With HSE06@PBE, we obtain for zinc-blende SiGe (space group F-43m) a computed band gap of 1.14 eV. Experiment gives Si0.5Ge0.5 (alloy, amorphous) an optical gap of 1.43 eV (film, hydrogenated a-Si,Ge:H, about 50 at.% Ge, magnetron sputtered, Tauc plot). Calculations on Al3GaN4 (space group Pm-3m) (at 9 GPa) with DFT (PBEsol) yield a computed band gap of 2.04 eV. Experiment gives Al3GaN4 (alloy, P63mc) a band gap of 5.2 eV (film, doped, 295 K, photoluminescence). With PBE+D3(BJ), we obtain for TiWSSe₃ (space group P3m1) a computed band gap of 0.00 eV. With HSE06@PBE, we obtain for AlGaIn₂O₆ (space group P6̄m2) ((112̄0)-plane biaxial strain: -1%) a computed band gap of 3.53 eV. Calculations on BaSrZr2O6 (space group P4/mmm) (-0.8% biaxial strain in the (110) plane) with HSE06@PBE yield a computed band gap of 5.03 eV. With DFT (LDA), we obtain for TaNaO₃ (space group R3c) (remark: doubtful) a computed band gap of 2.66 eV. When TaNaO3 (phase not stated) is measured, the band gap is 4.0 eV (powder, NiO-loaded photocatalyst). Calculations on SnTiS₄ (space group C2/m) with DFT (PBEsol) yield a computed band gap of 0.00 eV. With DFT (LDA), we obtain for SnZrSrBaO₆ (space group F4̄3m) a computed band gap of 4.19 eV. Calculations on a nanosheet of Mo₂ZrO₈ with DFT (r2SCAN) yield a computed band gap of 3.71 eV. With vdW-DF2, we obtain for NiMnCl₄ (space group P4/nbm) (remark: doubtful: so small a gap may close between the k-points) a computed band gap of 0.05 eV. Calculations on Ga4AsSb3 (space group R3m) (+3% biaxial strain in the (0001) plane) with DFT (PBEsol) yield a computed band gap of 0.00 eV. In experiments on unstrained GaAs0.25Sb0.75 (alloy, F-43m), the band gap is 0.68 eV (polycrystal, 300 K, optical). With DFT (PBEsol), we obtain for HfSiC₂ (space group Cm) (remark: doubtful: the k-points may have missed a band edge, or a crossing of bands) a computed band gap of 0.66 eV. With PBE+D4, we obtain for Cu₂NCl (space group C2) a computed band gap of 0.00 eV. Calculations on TiPBr (space group P3m1) with hybrid DFT (HSE06) yield a computed band gap of 1.85 eV. Calculations on InSbSe₃ (space group R3m) ((0001)-plane biaxial strain: -1.5%) with HSEsol yield a computed band gap of 0.81 eV. Measurements on unstrained InSbSe3 (Pnma) find a band gap of 0.92 eV (optical measurement). With DFT (PBE), we obtain for InGaO3 (space group R32) a computed band gap of 1.38 eV. In the lab, InGaO3 (β-Ga2O3 type, C2/m) shows a band gap of 3.3 eV (approximate).